Simulation summary

MnNi2Si (space group Fm-3m) by PET-OMat-S (machine-learned potential) -> volume 11.5 Å^3/atom
GePdPtSi (space group P21/m), +0.5% biaxial strain in the (100) plane by CHGNet 0.3.0 (machine-learned potential) -> elastic strain energy 0.166 meV atom⁻¹, half-trace of the in-plane stress tensor (compression negative) 0.374 GPa
GeO6Te2 (space group P21/c), +3% uniaxial strain along [001] by DFT-PBEsol -> longest Ge–X distance (X = first-shell neighbor) 1.907 Å, ⟨ε⊥⟩ -0.963 %
Au8S (space group F-43m) by DFT-PBEsol -> volume 19.4 Å^3/atom
wurtzite InN (space group P63mc) by DFT (LDA) -> volume 15.0 Å^3/atom; vs experiment: volume = 15.39 Å³/atom (diffraction)
Sn2PtS4Se2, sheet by DFT-r2SCAN -> electron affinity χ 4.84 eV
BrCl3In4 (space group P4/mmm), at 3 GPa by DFT-PBEsol -> volume 24.6 Å^3/atom
CdHgZn2Te4 (space group R3m), +1.5% biaxial strain in the (0001) plane by vdW-DF-C09 -> computed VBM–CBM gap 0.39 eV
Bi2NbTa (space group Cm) by DFT-PBEsol -> bulk elastic modulus 125 GPa
Al2SeTe, 2D sheet by DFT-PBE -> average nearest-neighbor distance 2.571 Å, separation of the outermost nuclei along the surface normal 5.025 Å, lattice constant a 3.949 Å, avg. NN distance at the Al site (4 neighbors) 2.587 Å
In2NTe (space group R-3m) by DFT-r2SCAN -> calculated density 7.549 g/cm^3, average nearest-neighbor distance 2.630 Å, lattice constant a 3.803 Å, lattice parameter c 19.56 Å, avg. NN distance at the N site (6 neighbors) 2.504 Å
cadmium(II) sulfide (space group P63mc), +1.5% biaxial strain in the (10-10) plane by DFT-PBEsol -> harmonic average of the effective mass of holes over crystal directions 0.287 m_0, elastic strain energy 2.518 meV atom⁻¹, half-trace of the in-plane stress tensor (compression negative) 1.226 GPa; vs experiment: unstrained CdS (wurtzite, zincblende): hole mass = 0.8 m_e (300 K)
titania (space group P42/mnm), on the lattice of SnO2 by DFT (LDA) -> harmonic average of the effective mass of holes over crystal directions 2.504 m_0; vs experiment: unstrained TiO2 (anatase, I41/amd): hole mass = 0.8 m_e
WTa3O8 (space group Cmmm), +1% biaxial strain in the (001) plane by DFT-PBE -> longest Ta–X distance (X = first-shell neighbor) 2.100 Å, lattice strain Δd/d0 of the (001) planes -0.828 %
Cr2FeSe4 (space group C2/m), -3% biaxial strain in the (010) plane by MACE-MPA-0 (machine-learned potential) -> elastic strain energy 9.176 meV atom⁻¹, half-trace of the in-plane stress tensor (compression negative) -2.679 GPa
HfS4Ti (space group P-4m2) by DFT-PBE (remark: doubtful: the gap is so narrow that the bands may be inverted) -> harmonic average of the effective mass of holes over crystal directions 0.263 m_0
Ge2SiSn (space group P2) by PET-OMat-S (machine-learned potential) -> volume 20.7 Å^3/atom
CGeSn2 (space group R3m) by DFT-PBE -> volume 20.8 Å^3/atom
O6SnSr2Ti (space group I4/m) by DFT-PBE (remark: doubtful) -> harmonic average of the effective mass of holes over crystal directions 1.786 m_0
PdAg3Au2Sn2 (space group Pm) by PET-OMat-S (machine-learned potential) (remark: without LO-TO splitting) -> highest Γ-point phonon frequency 148 cm-1
Ga5AlN4P2 (space group Cm), +1% biaxial strain in the (001) plane by DFT-PBE -> volume 14.4 Å^3/atom
HfSnTe4, 2D sheet by DFT-PBE (remark: doubtful) -> N(E) within ~0.2 eV of EF 0.292 states/eV per atom
C6Si5Sn (space group P3m1) by GFN1-xTB (tight binding) (remark: without LO-TO splitting) -> highest Γ-point phonon frequency 866 cm-1
SnTiO2S (space group P4/mmm) by DFT-PBE -> N(E) within ~0.2 eV of EF 0.080 states/eV per atom
MoAlN2 (space group P4/mmm) by DFT-PBEsol -> lowest q = 0 optical phonon frequency ν_opt (minus sign if imaginary) 194.9 cm-1
Pt2NiCuAl5 (space group P3m1), +0.75% uniaxial strain along [0001] by DFT-PBEsol -> ⟨ε⊥⟩ -0.331 %
Y4Bi2NbSbSe14 (space group C2/m) by SevenNet-0 (machine-learned potential) -> bulk elastic modulus 51 GPa
Ga4PAsSb2 (space group I-4) by DFT-r2SCAN (remark: without LO-TO splitting) -> highest Γ-point phonon frequency 342 cm-1
tungsten disulphide (space group P63/mmc), -2.4% biaxial strain in the (0001) plane by r2SCAN+D3(BJ)-ATM -> elastic strain energy 21.24 meV atom⁻¹, half-trace of the in-plane stress tensor (compression negative) -8.097 GPa
Al3InN4 (space group Cm), -1.5% uniaxial strain along [010] by PET-OMat-S (machine-learned potential) -> volume 11.8 Å^3/atom
GaIn3P4 (space group I422) by PET-OMAD-S (machine-learned potential) -> heat of formation 0.24 eV atom⁻¹
Ba10Br4ClN5 (space group R-3m) by AM05 -> computed VBM–CBM gap 1.20 eV